DFT results

Q: What does HSE06+D3(BJ) give for triclinic C2H14F4O5SZr in P-1 (remark: doubtful: it includes the strain energy of another functional's geometry)?
A: The ΔE_f is -1.35 eV atom⁻¹.

Task: estimate the PBEsol+DMFT result for tetragonal W2Ta3Ni in P4/mmm (+6.75% shear strain between [001] and [100]).
Answer: largest screened d-shell local moment in the paramagnetic phase 0.085 Bohr magnetons, largest unscreened (instantaneous) d-shell local moment 1.080 Bohr magnetons and quasiparticle mass enhancement factor m*/m_b 1.073

Task: estimate the r2SCAN meta-GGA result for y-Y2Si2O7 (-1% biaxial strain in the (001) plane).
Answer: mean atomic volume 12.7 Å3/atom
When unstrained Y2Si2O7 (P21/m) is measured, the volume is 12.79 Å³/atom (diffraction).

Task: estimate the PBEsol+DMFT result for monoclinic VAu in P21/m.
Answer: largest screened d-shell local moment in the paramagnetic phase 0.307 Bohr magnetons, largest unscreened (instantaneous) d-shell local moment 1.945 Bohr magnetons and quasiparticle mass enhancement factor m*/m_b 1.303

Task: estimate the DFT (PBEsol) result for HfTi7O16 in P1 (-2% uniaxial strain along [001]).
Answer: mean atomic volume 10.9 Å3/atom

Q: What does DFT-LDA give for triclinic C18H4F4N4Te4 in P-1 (remark: doubtful: it includes the strain energy of another functional's geometry)?
A: The ΔE_f is 0.08 eV atom⁻¹.

Q: What does HSE06+D3 give for rhombohedral CdSc2S4 in R-3m?
A: The mean atomic volume is 21.3 Å3/atom.

Task: estimate the PET-MAD-S 1.6 (machine-learned potential) result for monoclinic ordered Ta0.3Nb0.7 in C2/m.
Answer: isotropic shear modulus μ (Hill approximation) 19.02 GPa, aggregate Young's modulus Y (VRH) 54.01 GPa, Voigt-Reuss-Hill Poisson ratio ν_VRH 0.420, aggregate compressional wave velocity V_P 3.564 km s⁻¹, transverse wave speed c_T in a polycrystalline solid 1.323 km s⁻¹ and Debye temperature Θ_D from the average sound velocity 169.8 K
When Ta0.3Nb0.7 (alloy, Im-3m) is measured, the Debye temperature is 263 K (calorimetric, low-temperature specific heat).